Computed values

compound & symmetry & system & theory & remark & result & measured \\
\hline
Mg6ZnGa & C2/m & neutral V_Mg defect (next to 1 Ga, 10 Mg and 1 Zn), cell size N_atoms = 32 & HSE & - & average DOS within approximately ±0.4 eV of the Fermi level 0.351 states/eV per atom & - \\
ScHf2Zr4 & R-3m & (11-20) slab, d_slab = 4.8 Å & r²SCAN & - & average nearest-neighbour interatomic distance 2.983 angstrom; film thickness measured between the outermost atomic centers 3.165 angstrom; shortest interatomic distance 2.932 angstrom & - \\
SrSnO3 & Imma & Ba substituting for Sr, 1 in 6 & optB88-vdW & doubtful: it includes the strain energy of another functional's geometry & substitutional energy 0.16 eV & - \\
LaRh2NiGa4 & R-3m & neutral V_Ga defect (13-fold site), 32-atom cell, μi = μi(pure element) & PET-OMat-S (machine-learned potential) & - & formation energy E_f 1.76 eV & - \\
Pt5SbSi & P4/mmm & - & r²SCAN & - & V/N 16.1 Å³ per atom & - \\
Zr4NiCu & P4/mcc & (101) slab, d_slab = 6.0 Å & HISS+SOC & - & calculated bandgap energy 0.00 eV & - \\
Fe7InCN & F-43m & - & LAK & - & net magnetic moment μ 1.91 μ_B/atom & - \\
RbAgHgSe2 & C2/m & Mg_Ag defect, site fraction 1/6 & HSE & - & calculated largest gap near EF 0.848 eV; calculated HOMO-LUMO gap 0.000 eV & - \\
AgOF & C2/m & - & r²SCAN & - & shortest interatomic distance 1.276 angstrom & - \\
SrLaCoH6 & F-43m & Fe_Co defect, site fraction 1/8 & HISS & - & average DOS within approximately ±0.4 eV of the Fermi level 0.121 states/eV per atom; spin polarization ratio near the Fermi energy 37.38 %; total spin magnetic moment of the cell 14.58 μB; maximum local spin moment 1.671 μB & - \\
CuSiO3 & Pmma & - & HSE06+D3(BJ) & not the ground state; doubtful & calculated largest gap near EF 3.800 eV & CuSiO3 (dehydrated dioptase, R-3): band gap 3.52 eV (powder, 300 K, UV-VIS reflectance) \\
GaBiV2O8 & P-1 & - & r²SCAN & - & lattice constant a 4.821 angstrom; length of lattice vector b 5.951 angstrom; cell parameter along the c axis 10.04 angstrom; calculated density 6.016 g/cc; average nearest-neighbour interatomic distance 1.814 angstrom; average distance from Ga to its 5 nearest neighbors 1.943 angstrom & - \\
LaOsGe3 & I4mm & - & r2SCAN+D3(BJ) & - & V/N 19.9 Å³ per atom & - \\
Mg6PtGa2 & P-62m & (10-10) slab, d_slab = 20.1 Å & HSE & - & average DOS within approximately ±0.2 eV of the Fermi level 0.354 states/eV per atom & - \\
Au7Ag2In2 & C2/m & neutral V_Au defect (11-fold site), cell size N_atoms = 33 & r²SCAN & - & average outward relaxation of the first-neighbor shell around the defect -0.168 angstrom; maximum displacement of a host atom from its unrelaxed position 0.888 angstrom & - \\
IrCoCu2Al6 & P3m1 & Ni_Cu defect (next to 8 Al and 3 Co), 12.5% Ni substitution & LDA & - & average DOS within approximately ±0.4 eV of the Fermi level 0.309 states/eV per atom & - \\
Ta7Nb7V7C12P2 & P1 & short dopant–dopant distance & HSE12s+SOC & - & average DOS within approximately ±0.4 eV of the Fermi level 0.335 states/eV per atom & - \\
GaAl2As3 & P63mc & (10-10) slab, d_slab = 3.5 Å & HSE & - & conduction band minimum below the vacuum level 3.08 eV & - \\
WSSe & Pmma & freestanding sheet, 1-layer-thick film & GGA-PBEsol & doubtful: it includes the strain energy of another functional's geometry & formation enthalpy -0.75 eV atom⁻¹ & - \\
InAl3P4 & Cm & (010) slab, d_slab = 7.9 Å & LDA & - & ionisation energy 5.85 eV & - \\
Ir10CoAu & C2/m & - & r²SCAN & - & V/N 14.3 Å³ per atom & - \\
Na2PdCl6 & R-3 & freestanding sheet, 3-layer-thick film & GGA-PBEsol & - & ionisation energy 7.71 eV & - \\
Nb3Ru & Fm-3m & neutral H_i defect, cell size N_atoms = 32 & GGA-PBEsol & - & average DOS within approximately ±0.4 eV of the Fermi level 0.561 states/eV per atom & - \\
Fe2AgS3 & Cmce & Cd_Ag defect, site fraction 1/4 & mBEEF & doubtful: it includes the strain energy of another functional's geometry & substitutional energy -0.49 eV & - \\
Tl5BiTe4 & - & (110)-oriented film, thickness t ≈ 9 Å (ordered-cell indices) & GGA-PBEsol & - & conduction band minimum below the vacuum level 3.68 eV & - \\
Cd4Zn3S7 & Imm2 & P_S defect (site 4 of 7), site fraction 1/14 & GAM & doubtful: it includes the strain energy of another functional's geometry & substitutional energy 2.50 eV & - \\
Hf3Zr3CoAlIn & P-6 & - & MACE-MPA-0 (machine-learned potential) & - & G_VRH 44.90 GPa; isotropic Young's modulus in the Voigt–Reuss–Hill (VRH) scheme 118.3 GPa; Γ-point frequency of the computational cell's topmost phonon branch 241.2 cm⁻¹; polycrystalline Poisson's ratio ν (Hill average) 0.317; longitudinal sound velocity vl (polycrystalline) 4.285 km s⁻¹; vt (polycrystal) 2.216 km s⁻¹ & - \\
AgCu6 & Immm & (010) surface, 8.7 Å film & HSE & - & electron work function 4.27 eV & - \\
Ti10B5CSi4 & Pm & - & HSE & doubtful: it includes the strain energy of another functional's geometry & enthalpy of mixing ΔH_mix from the R-3m end members Ti5C3Si2 and Ti5B3Si2 -7.991 meV per atom & - \\
Mg2Pt6B & P4/mmm & neutral Ar_i defect, 36-atom cell, μi = μi(pure element) & r2SCAN+SOC & - & formation energy E_f 6.26 eV & - \\
TaMoCuAl8 & Cm & neutral Al vacancy (next to 8 Al, 2 Cu and 2 Ta), 33-atom cell, from the pure elements & r²SCAN & - & formation energy E_f 1.64 eV & - \\
Rb2GeBr2I2 & I4/mmm & (001) slab, d_slab = 9.1 Å & HSE & - & conduction band minimum below the vacuum level 3.30 eV & - \\